DFT results

Formula; Symmetry; Functional; Remark; Result; experiment
Ni3Ti-type HfPd3; -; vdW-DF2; -; "length of lattice vector a 5.819 angstrom; c 9.561 angstrom"; a = 5.593, c = 9.193 Å (D0_24)
SnF4; I4/mmm, no. 139; OFR2; -; "length of lattice vector a 4.083 angstrom; c 7.832 angstrom"; a = 4.048, c = 7.93 Å (SnF4 type)
Cs2CdSn3Se8; P212121; B3LYP; it relaxed far from the starting structure; "length of lattice vector a 8.251 angstrom; unit-cell edge length b 14.694 angstrom; c 19.291 angstrom"; a = 7.934, b = 12.734, c = 18.539 Å (293 K, diffraction, on the paper's own axes)
Tl2SnS3; C2/m, no. 12; HSE06; -; "length of lattice vector a 24.130 angstrom; unit-cell edge length b 3.867 angstrom; c 7.513 angstrom; β 90.28 degrees"; -
SeCl4; C2/c, no. 15; PBE; it relaxed far from the starting structure; "length of lattice vector a 18.062 angstrom; unit-cell edge length b 10.175 angstrom; c 17.184 angstrom; β 112.98 degrees"; -
TeCl4; C2/c, no. 15; revPBE; it relaxed far from the starting structure; "length of lattice vector a 20.402 angstrom; unit-cell edge length b 11.740 angstrom; c 19.608 angstrom; β 111.46 degrees"; -
Ti5Si3; P63/mcm; optB86b-vdW; -; "length of lattice vector a 7.441 angstrom; c 5.097 angstrom"; a = 7.47, c = 5.16 Å (D8_8, Mn5Si3 type)
chalcopyrite CdSnAs2; I-42d, no. 122; PBE+D3; -; "length of lattice vector a 6.133 angstrom; c 12.011 angstrom"; a = 6.093 Å
Co3S4; Fd-3m, no. 227; AM05; -; length of lattice vector a 9.140 angstrom; a = 9.42 Å (H1_1 (spinel type), diffraction)
CsCl-type TiFe; -; PBE0; -; length of lattice vector a 3.070 angstrom; a = 2.976 Å (superlattice lines not definitely detectable, X-ray diffraction)
gamma-Ag2WO4; Fd-3m, no. 227; rVV10; -; length of lattice vector a 9.441 angstrom; a = 9.335 Å (powder X-ray diffraction)
La2Zr2O7; Fd-3m; HSE06+D3; -; length of lattice vector a 10.701 angstrom; a = 10.805 Å (pyrochlore)
face-centered cubic Pb; -; r²SCAN; -; length of lattice vector a 4.995 angstrom; a = 4.95 Å (fcc (A1), 293 K, 99.99% purity, X-ray diffraction)
eta′-Cu6Sn5; -; r²SCAN+rVV10; -; "length of lattice vector a 10.932 angstrom; unit-cell edge length b 7.240 angstrom; c 9.783 angstrom; β 98.59 degrees"; a = 11.022, b = 7.282, c = 9.827 Å (on the paper's own axes)
karrooite (MgTi2O5); -; BEEF-vdW; -; "length of lattice vector a 3.751 angstrom; unit-cell edge length b 9.847 angstrom; c 10.186 angstrom"; a = 3.745, b = 9.728, c = 9.99 Å (diffraction, on the paper's own axes)
pyrite-type NiSe2; Pa-3, no. 205; LDA; -; length of lattice vector a 5.775 angstrom; a = 5.96 Å (powder)
tetragonal Ni3P; -; PBEsol; -; "length of lattice vector a 8.836 angstrom; c 4.321 angstrom"; a = 8.92, c = 4.39 Å (Cr3P type)
Tl2CeP2S7; P21/c; SCAN; -; "length of lattice vector a 9.451 angstrom; unit-cell edge length b 6.735 angstrom; c 20.667 angstrom; β 108.74 degrees"; -
MoPt; Pmma; r²SCAN; -; "length of lattice vector a 4.484 angstrom; unit-cell edge length b 2.737 angstrom; c 4.958 angstrom"; a = 4.475, b = 2.729, c = 4.914 Å (on the paper's own axes)
orpiment (As2S3); -; r²SCAN+D4; -; "length of lattice vector a 4.323 angstrom; unit-cell edge length b 9.697 angstrom; c 12.187 angstrom; β 110.29 degrees"; a = 4.22, b = 9.57, c = 11.46 Å (monoclinic layered orpiment, powder XRD, on the paper's own axes)
BaCuTeF; P4/nmm, no. 129; PBEsol; -; "length of lattice vector a 4.360 angstrom; c 9.272 angstrom"; a = 4.43, c = 9.371 Å (cell quoted from ICSD entry 245624)
BIBO (BiB3O6); -; optB88-vdW; -; "length of lattice vector a 7.228 angstrom; unit-cell edge length b 4.922 angstrom; c 6.553 angstrom; β 104.88 degrees"; a = 7.12, b = 4.995, c = 6.508 Å (four-circle X-ray diffraction, on the paper's own axes)
ThO2; Fm-3m, no. 225; vdW-DF-cx; -; length of lattice vector a 5.577 angstrom; a = 5.586 Å (fluorite type)
CsCdAuS2; Cmme, no. 67; PBE0; -; "length of lattice vector a 6.767 angstrom; unit-cell edge length b 14.192 angstrom; c 6.151 angstrom"; a = 6.583, b = 14.055, c = 6.037 Å (diffraction, on the paper's own axes)
Cs3Bi2Br9; P-3m1; BEEF-vdW; -; "length of lattice vector a 8.272 angstrom; c 10.212 angstrom"; a = 7.98, c = 9.87 Å (powder X-ray diffraction)
Eu3In2P4; Pnnm, no. 58; optB88-vdW; -; "length of lattice vector a 6.525 angstrom; unit-cell edge length b 15.951 angstrom; c 4.324 angstrom"; a = 6.699, b = 16.097, c = 4.271 Å (90 K, diffraction, on the paper's own axes)
Cu2ZnSiS4; Pmn21; LDA; -; "length of lattice vector a 7.202 angstrom; unit-cell edge length b 6.285 angstrom; c 6.014 angstrom"; a = 7.437, b = 6.4, c = 6.139 Å (296 K, diffraction, on the paper's own axes)
orthorhombic PdS2; -; r²SCAN+D3; -; "length of lattice vector a 5.474 angstrom; unit-cell edge length b 5.556 angstrom; c 7.510 angstrom"; a = 5.46, b = 5.541, c = 7.531 Å (powder, on the paper's own axes)
neighborite (NaMgF3); -; r²SCAN0; -; "length of lattice vector a 5.446 angstrom; unit-cell edge length b 7.577 angstrom; c 5.287 angstrom"; a = 5.483, b = 7.647, c = 5.342 Å (175 K, diffraction, on the paper's own axes)
shcherbinaite (V2O5); -; rev-vdW-DF2; -; "length of lattice vector a 3.546 angstrom; unit-cell edge length b 11.617 angstrom; c 4.350 angstrom"; a = 3.564, b = 11.512, c = 4.368 Å (292 K, diffraction, on the paper's own axes)
NiB; Cmcm; AM05; -; "length of lattice vector a 2.873 angstrom; unit-cell edge length b 7.315 angstrom; c 2.971 angstrom"; a = 2.93 Å (oC8, on the paper's own axes)
Ba2YInSe5; Cmc21, no. 36; vdW-DF3-opt2; -; "length of lattice vector a 4.266 angstrom; unit-cell edge length b 18.719 angstrom; c 13.253 angstrom"; a = 4.252, b = 18.74, c = 13.271 Å (153 K, diffraction, on the paper's own axes)